DFT results

crystal & space group & functional & volume per atom [A^3/atom] & expt. \\
\hline
wurtzite ZnS & - & RPBE & 20.9 & volume = 19.81 Å³/atom (diffraction) \\
GdCd₄O₁₀B₃ & No. 8 & r²SCAN & 12.0 & volume = 12.04 Å³/atom (293 K, diffraction) \\
orthorhombic AlGdO₃ & - & r2SCAN, at 300 K with vibrations & 10.5 & volume = 10.38 Å³/atom (295 K, diffraction) \\
ZnDyCsTe₃ & No. 63 & r²SCAN & 36.7 & volume = 35.46 Å³/atom (153 K, diffraction) \\
GdFe3(BO3)4 & R32 & PBE+U & 10.4 & volume = 9.87 Å³/atom (297 K, diffraction) \\
NdTe₂ & No. 129 & RPBE & 32.1 & volume = 29.30 Å³/atom (diffraction) \\
BaCuSeF & P4/nmm & MS2 & 20.1 & - \\
TbIG (Fe₅Tb₃O₁₂) & - & PBEsol, at 300 K with vibrations, on the crystal relaxed again in that & 11.7 & volume = 12.02 Å³/atom (diffraction) \\
Heusler SnMnNi₂ & - & revPBE & 14.2 & volume = 13.85 Å³/atom (diffraction) \\
orthorhombic PdSe2 & Pbca & AM05 & 22.5 & volume = 21.20 Å³/atom (diffraction) \\
Cr₂CdS₄ thiospinel & - & OFR2 & 19.0 & volume = 19.05 Å³/atom (diffraction) \\
hexagonal InSc₃ & No. 194 & r²SCAN & 23.1 & volume = 23.13 Å³/atom (diffraction) \\